Formula & Symmetry & Case & Theory & Remark & Result & experimental value \\
\hline
Al2Ga2PSb3 & P1, No. 1 & P1 ordering, 50% unlike pairs & PET-OMAD-S+D3(BJ) (machine-learned potential) & - & volume 26 Å3/atom & - \\
Zn2CuPdBa4 & P-6m2, No. 187 & - & optB88-vdW & - & theoretical band-gap energy 0.0 eV & - \\
PtLaSbO6 & P-31m, No. 162 & - & HSE06 hybrid DFT & - & volume 14 Å3/atom & - \\
V2Ag2MgBaO8 & P-3, No. 147 & +0.8% [0001] uniaxial strain & PET-OMat-S (machine-learned potential) & - & volume 14 Å3/atom & - \\
AgAu3Sn & C2/c & - & BEEF-vdW & - & theoretical band-gap energy 0.0 eV & - \\
full-Heusler Co2MnGe & - & +1% (111) biaxial strain & HSE06 hybrid DFT & - & DOS within ~0.2 eV of E_F 0.552 states/eV per atom; spin polarization around the Fermi energy -43.61 %; maximum atom-resolved spin moment 3.715 μ_B; ΔE vs. the undeformed cell 1.546 meV per atom; average of the two in-plane principal stresses (tension taken as positive) 0.783 GPa & unstrained Co2MnGe (L21, Fm-3m): ordered moment 3.6 μB (for Mn) \\
Rn & Im-3m & - & HSE06+BSE & - & electron–hole binding energy of the lowest direct excitonic state 1.111 eV; energy of the lowest optically active exciton 4.953 eV; index of refraction at 589 nm (excitons included) 1.715 & - \\
RuTiSi & Pnma, No. 62 & -4.5% (001) biaxial strain & DFT (PBEsol) & - & volume 14 Å3/atom & unstrained RuTiSi (Ima2): volume 14.16 Å³/atom (diffraction) \\
In5LiLa & P4/mmm, No. 123 & - & DFT (PBEsol) & - & theoretical band-gap energy 0.0 eV & - \\
SnPbLi2S2Se2 & C2, No. 5 & - & PBE0 & - & theoretical band-gap energy 3.4 eV & - \\
Sr3In2Ge4 & C2/m & - & r2SCAN meta-GGA & - & average first-shell bond length around the Sr site 3.377 Å & - \\
AuTa4 & Fmmm, No. 69 & - & r2SCAN meta-GGA & - & volume 18 Å3/atom & - \\
MgCa4SrO6 & C2/m, No. 12 & - & MS-PBEl & - & median energy of optical excitations 9.459 eV & - \\
Ni5Co & P4/mmm, No. 123 & +1.5% (001) biaxial strain & PET-OMat-S (machine-learned potential) & - & volume 11 Å3/atom & - \\
AgAlSTe & I212121 & - & vdW-DF3-opt2 & doubtful: it includes the strain energy of another functional's geometry & formation enthalpy -0.5 eV/atom & - \\
AuCu2Li & I-4m2 & +1.6% biaxial strain in the (110) plane & DFT (PBEsol) & - & volume 13 Å3/atom & - \\
Ni2RhAl4 & R-3m & on the lattice of Ir2RhAl4 & DFT-LDA & - & DOS within ~0.2 eV of E_F 0.273 states/eV per atom & - \\
Sb2InSn & Cmmm, No. 65 & - & HSE06 hybrid DFT & - & volume 28 Å3/atom & - \\
Sc4CoCu3 & P4/mmm & -2.4% biaxial strain in the (001) plane & DFT (PBEsol) & - & theoretical band-gap energy 0.0 eV & - \\
VNi2AgS4 & P-42m, No. 111 & +1% (001) biaxial strain & MACE-MPA-0 (machine-learned potential) & - & ΔE vs. the undeformed cell 0.961 meV per atom; average of the two in-plane principal stresses (tension taken as positive) 0.735 GPa & - \\
SnAgScS4 & Imma, No. 74 & - & HISS & - & volume 22 Å3/atom & - \\
NiV2TiSi2 & R-3m, No. 166 & -1.5% (0001) biaxial strain & DFT (PBEsol) & - & volume 15 Å3/atom & - \\
AgP2VS6 & P2/c, No. 13 & - & BEEF-vdW & doubtful: it includes the strain energy of another functional's geometry & formation enthalpy -0.4 eV/atom & - \\
RbFeO6I & P312 & at 5 GPa & BLYP & - & magnetization M 0.2 μB per atom & - \\
antiperovskite SnCa3O & - & at 2 GPa & r2SCAN meta-GGA & doubtful: the gap is so narrow that the bands may be crossed or inverted & theoretical band-gap energy 0.1 eV & - \\
SnAu6Rb2Ge & R3m, No. 160 & - & r2SCAN meta-GGA & - & volume 26 Å3/atom & - \\
ZrSn3S3Se5 & Cm, No. 8 & - & r²SCAN+D3(BJ) & doubtful: the gap is so narrow that the bands may be inverted & orientationally averaged effective hole mass (harmonic average) 0.445 m_e & - \\
HfZr2Ti2O10 & R3m & at 15 GPa & DFT (PBEsol) & - & theoretical band-gap energy 1.9 eV & - \\
TaLiF6 & P42/mcm, No. 132 & - & DFT (PBEsol) & - & bulk modulus B_0 32 GPa & - \\
Al6PtCoNb4 & P-3m1, No. 164 & -0.8% (0001) biaxial strain & r2SCAN meta-GGA & - & volume 15 Å3/atom & - \\
Co2O3 & Ia-3, No. 206 & - & DFT-LDA & - & formation enthalpy -1.3 eV/atom & - \\
AlGaInP3 & P3m1, No. 156 & - & PET-MAD-S 1.6 (machine-learned potential) & - & bulk modulus B_0 74 GPa & - \\